| Formula | Space group | System | Functional | Remark | Result | lab value |
|---|---|---|---|---|---|---|
| BaCl2 | - | (110) film, about 10 Å thick, with Pb for the outermost Ba | PBEsol+D3(BJ) | - | ionization potential 6.84 eV | - |
| monoclinic SnGe2(100) surface | C2/m | 6.3 Å film, hydrogen-capped | PBE+D3(BJ) | - | ionization potential 4.72 eV | - |
| 2H-WS2 | P63/mmc | ultrathin sheet, 1 layer | r²SCAN+rVV10 | - | ionization potential 5.90 eV | WS2 (R3m): ionisation energy = 5.74 eV (film, 1 layer) |
| hexagonal BN | P-6m2 | ultrathin sheet, 1 layer | optB88-vdW | - | ionization potential 6.00 eV | - |
| orthorhombic PbSn4SeTe4 | Fmm2 | Sb on the Te site (Sb_Te) (site 2 of 4), 1 in 12 | LDA | doubtful | total spin moment per cell 0.000 Bohr magnetons; largest single-site spin moment (m_max) 0.000 Bohr magnetons | - |
| Ti2MoSi6 | C222 | neutral O interstitial, 36-atom cell | r²SCAN | - | largest atomic shift in the host crystal 0.344 Å | - |
| orthorhombic SiGe | Iba2 | As on the Si site (As_Si), 6.25% As | GFN1-xTB (tight binding) | - | electronic density of states near the Fermi level (within about 0.4 eV) 0.210 states/eV per atom | - |
| rhombohedral Cr2Cl3Br3 | R3 | ultrathin sheet, 2 layers | MS2 | - | net magnetic moment μ 0.75 Bohr magnetons per atom | - |
| cubic Cs3RbF4 | Pm-3m | neutral F vacancy (V_F) (next to 6 Cs), 32-atom cell, from the pure elements | GGA-PBEsol | - | ΔEf 6.01 eV | - |
| MgGeAs2 | I-42d | (110) surface, 4.2 Å film | HSE | - | calculated energy gap 1.71 eV | - |
| stannite Cu2ZnSnS4 | - | neutral Sn vacancy (V_Sn), 32-atom cell, from the pure elements | GGA-PBEsol | - | ΔEf 3.51 eV | - |
| β-LiPb(110) surface | Pm-3m | 12.4 Å film | r²SCAN+D3(BJ) | - | workfunction 3.78 eV | - |
| HfPtSi2 | Pmn21 | neutral Si-on-Pt antisite, 32-atom cell | r²SCAN | - | electronic density of states near the Fermi level (within about 0.4 eV) 0.337 states/eV per atom | - |
| monoclinic NaYSeS | Cm | - | HSE06@PBE | - | calculated energy gap 3.06 eV | - |
| PtInGa | F-43m | Pd substituting for Pt, 1 in 8 | PET-OMat-S (machine-learned potential) | - | ΔE_sub 0.26 eV | - |
| rhombohedral Ti2CN | R-3m | Pb on the Ti site (Pb_Ti) (next to 6 C), 25% Pb | GGA-PBEsol | - | cell parameter a 3.108 Å; length of lattice vector c 32.52 Å; ⟨d⟩ from the doped site to its 6 NNs 2.627 Å; volume change per atom 17.98 % | - |
| orthorhombic GaAlAsSb | Pmm2 | Si on the As site (Si_As), 1 in 8 | GGA-PBEsol | - | calculated HOMO-LUMO gap 0.000 eV | - |
| tetragonal Rb2ClF | P4/mmm | - | LDA | - | conduction-band effective mass 0.44 m_0 | - |
| tetragonal La4Sn2Pb | I-42d | - | WC | - | electronic density of states near the Fermi level (within about 0.4 eV) 0.702 states/eV per atom; energy of mixing ΔE_mix (reference states: La4Pb3 and La4Sn3, both in space group I-43d) -0.028 meV per atom | - |
| trigonal Al2GaB3N3P3 | P31m | - | MACE-MPA-0 (machine-learned potential) | - | volume 11.9 Å³/atom | - |
| monoclinic Na5ReO6 | C2/m | - | PBE0 | - | calculated energy gap 4.25 eV | - |
| B1 LiH | - | - | r²SCAN+D3(BJ)-ATM | - | average ε∞ 3.939 | electronic permittivity = 3.6 (NaCl type, infrared reflectivity oscillator fit) |
| rhombohedral ScInO3 | R-3 | - | SevenNet-l3i5+D3(BJ) (machine-learned potential) | - | bulk modulus B 166 GPa | - |
| InGaO3 | R-3 | (0001) surface, 14.0 Å film | SevenNet-l3i5 (machine-learned potential) | - | E_surf 0.98 J m⁻² | - |